Computed values

Se1 Ta2 (space group P4/nmm), +1% biaxial strain in the (001) plane by r2SCAN+D3(BJ) → volume per atom 18.9 Å³ per atom; vs measured: unstrained Se1 Ta2 (P4/nmm): volume 18.67 Å³/atom (diffraction)
Ba1 O8 P2 Ti1 (space group P-3m1) by r2SCAN (remark: doubtful) → CBM effective mass 1.29 m₀